{"formula": "CdZnW2O8", "sg": "P2", "case": "biaxially strained by +1.6% in the (100) plane", "xc": "DFT-PBE", "calculated band gap [eV]": 2.84}
{"formula": "Cu3AsS4", "sg": "Pmn21", "case": "-0.5% biaxial strain in the (001) plane", "xc": "DFT-PBE", "strain energy [meV atom⁻¹]": 0.510, "mean biaxial stress (tension positive) [GPa]": -0.748}
{"formula": "RuSi2", "sg": "Fm-3m", "case": "on the lattice of NiSi2", "xc": "vdW-DF-cx", "D(E) averaged from about 0.2 eV below to about 0.2 eV above E_F [states/eV per atom]": 0.639, "average Fermi velocity [10⁵ m/s]": 6.174}
{"formula": "La7Fe2Pb", "sg": "P4/mbm", "xc": "DFT-PBE", "maximum spin magnetic moment on a single atom [μ_B]": 0.000}
{"formula": "Ti5Mo2C3N4", "sg": "Cm", "case": "biaxially strained by +3% in the (001) plane", "xc": "DFT-PBEsol", "lattice parameter along the a axis [Å]": 13.50, "b-axis length [Å]": 3.093, "unit-cell parameter c [Å]": 7.295, "mass per unit volume [g/cm³]": 6.182, "mean nearest-neighbour (NN) spacing [Å]": 2.103, "shortest bond length from Ti to its first coordination sphere [Å]": 2.085}
{"formula": "Ca2SrP2O8", "sg": "R-3m", "case": "uniaxial strain ∥ [0001]: +2.4%", "xc": "DFT-r2SCAN", "lattice parameter along the a axis [Å]": 5.251, "unit-cell parameter c [Å]": 19.51, "mass per unit volume [g/cm³]": 3.825, "mean nearest-neighbour (NN) spacing [Å]": 1.750, "shortest bond length from O to its first coordination sphere [Å]": 1.538, "distance from O to its farthest first-shell neighbor [Å]": 1.542}
{"formula": "wurtzite aluminum arsenide", "xc": "CHGNet 0.3.0 (machine-learned potential)", "atomic volume [Å³/atom]": 23.6, "observed": "AlAs (F-43m): volume = 22.67 Å³/atom (diffraction)"}
{"formula": "zinc-blende SiGe", "sg": "F-43m", "xc": "PBEsol+D3(BJ)", "atomic volume [Å³/atom]": 20.8}